## Ti4PbC2Se [P-6m2]
PET-OMat-S (machine-learned potential) results
elastic stiffness c44: 88.71 GPa
ν$_H$: 0.219
longitudinal sound velocity v$_l$ (polycrystalline): 6.008 km/s
S-wave velocity of the polycrystalline material: 3.603 km/s
Debye temperature (elastic): 484.7 K

## X2-Y2SiO5 [C2/c], +2% biaxial strain in the (001) plane, other dimensions held
r2SCANh results
calculated lowest direct bandgap: 6.090 eV
experiment: unstrained Y2SiO5 (C2/c): optical gap = 6.69 eV (8 K)

## stannite CdCu$_2$GeTe$_4$, +2% [001] uniaxial strain, lateral dimensions fixed
r²SCAN results
strain energy E$_s$: 2.189 meV atom⁻¹
axial stress under uniaxial loading (tensile positive): 1.317 GPa

## In2BP2As [Cm]
HSE results
calculated lowest direct bandgap: 0.909 eV

## Cd$_2$SnFe$_3$ [P4/mmm, #123]
GGA-PBEsol results
E$_f$: 0.36 eV per atom

## rubidium calcium chloride [P4/mbm, #127]
GGA-PBEsol results
E$_f$: -2.32 eV per atom

## PaRbF$_6$ [Cmme, #67], P = 5 GPa
rVV10 results
remark: doubtful
CBM effective mass: 6.99 m_0

## AlTaCo$_2$ [P4/mmm, #123]
r²SCAN results
volume: 12.6 A^3/atom

## GaAlNp [P6/mmm, #191], biaxial ε$_∥$ = +1.2%, (0001) plane
PBEsol+SOC results
magnetic moment per atom: 1.03 μ_B/atom

## Rb2Al2PbSn [P4mm], +4.5% shear strain between [110] and [001]
r²SCAN results
remark: doubtful
mean density of states in a window of roughly ±0.2 eV centred on E$_F$: 0.156 states/eV per atom

## In$_2$Ni$_3$Te$_2$ [C2/m, #12], biaxial ε$_∥$ = +1.5%, (100) plane
r²SCAN results
lattice parameter along the a axis: 12.19 Å
lattice parameter b: 4.011 Å
cell parameter along the c axis: 6.506 Å
D$_{calc}$: 7.968 g/cm^3
mean distance to the closest neighbouring atom: 2.556 Å
shortest bond length from In to its first coordination sphere: 2.677 Å

## Mg3AuAg2 [P4/mmm]
r2SCAN-L results
E$_f$: -0.31 eV per atom

## Li2PbNb2O7 [I4/mmm]
TASK results
reciprocal of the direction-averaged inverse hole effective mass: 1.104 m_0

## NiFeF$_6$ [R$\bar{3}$, #148]
DFT-LDA results
largest local spin magnetic moment μ$_{spin}$: 3.511 Bohr magnetons

## AlPtMn [P6$_3$/mmc, #194]
BEEF-vdW results
bulk modulus B: 114 GPa

## NbRbCl$_6$ [C2/m, #12]
GGA-PBEsol results
remark: doubtful: it relaxed to a cell whose proportions differ from the given one's by over 8%
volume: 28.1 A^3/atom

## AlPt$_6$Y$_2$ [C2/m, #12], biaxial ε$_∥$ = -1.5%, (001) plane
r²SCAN results
maximum distance from Y to its first-shell neighbors: 3.759 Å
strain along the (001) plane normal: 1.458 %

## triclinic RbSO4F [P-1]
PBEsol+D3 results
remark: doubtful
reciprocal of the direction-averaged inverse hole effective mass: 6.830 m_0

## PdLa$_4$O$_7$ [C2/m, #12], uniaxial strain ε = -1% along [001]
HSE results
maximum distance from Pd to its first-shell neighbors: 2.028 Å
average lateral strain: 0.258 %

## Zr5S8 [R-3m]
r²SCAN results
mean density of states in a window of roughly ±0.4 eV centred on E$_F$: 0.357 states/eV per atom

## AuYSrS$_3$ [P2$_1$/m, #11]
r²SCAN results
E$_f$: -1.81 eV per atom

## 2H-YCuO2 [P63/mmc], -1.5% biaxial strain in the (0001) plane
mBJ results
E$_{onset}$ (α = 10 μm⁻¹): 3.012 eV
reflectance R at λ = 589 nm: 14.99 %
index of refraction n for 589 nm light: 2.264
extinction coefficient κ (λ = 589 nm): 0.000
index of refraction n for 193 nm light: 1.902
extinction coefficient κ (λ = 193 nm): 0.261

## vanadium(III) chloride [R$\bar{3}$, #148]
HSE results
largest local spin magnetic moment μ$_{spin}$: 1.885 Bohr magnetons

## RhFeTaTi [F$\bar{4}$3m, #216]
r²SCAN results
mean density of states in a window of roughly ±0.2 eV centred on E$_F$: 0.776 states/eV per atom
mean carrier speed at the Fermi energy: 3.584 10⁵ m/s
spin polarisation near the Fermi level: 30.37 %
modulus of rigidity (Hill average): 65.26 GPa
Young's modulus E in the Hill approximation: 176.7 GPa
elastic stiffness c11: 287.4 GPa

## Rh$_3$Li$_2$NaO$_6$ [R$\bar{3}$, #148]
SCAN0 results
calculated lowest direct bandgap: 4.755 eV

## InZnKCl$_6$ [P312, #149]
GW (G0W0@r2SCAN) results
calculated lowest direct bandgap: 6.518 eV

## GaSCl [P2$_1$/m, #11]
rev-vdW-DF2 results
E$_f$: -0.98 eV per atom

## Cr$_2$FeSrO$_8$ [P$\bar{3}$m1, #164], uniaxial strain ε = -2% along [11$\bar{2}$0]
HSE results
mean density of states in a window of roughly ±0.4 eV centred on E$_F$: 0.160 states/eV per atom
spin polarisation near the Fermi level: -100 %
largest local spin magnetic moment μ$_{spin}$: 4.050 Bohr magnetons

## PtTiS$_2$Se$_2$ [P$\bar{3}$m1, #164], biaxial ε$_∥$ = -2.25%, (11$\bar{2}$0) plane
optB88-vdW results
strain energy E$_s$: 6.213 meV atom⁻¹
half-trace of the in-plane stress tensor (compression negative): -2.184 GPa

## WNbNaO$_6$ [P$\bar{4}$2$_1$m, #113], biaxial ε$_∥$ = -0.5%, (001) plane
r²SCAN results
remark: doubtful
CBM effective mass: 0.91 m_0

## C26H26Br2N2Se3 [P-1]
HISS results
calculated bandgap energy: 1.53 eV

## TiTa5Ge3 [R3], -0.8% biaxial strain in the (0001) plane
r2SCAN+SOC results
mean density of states in a window of roughly ±0.2 eV centred on E$_F$: 0.419 states/eV per atom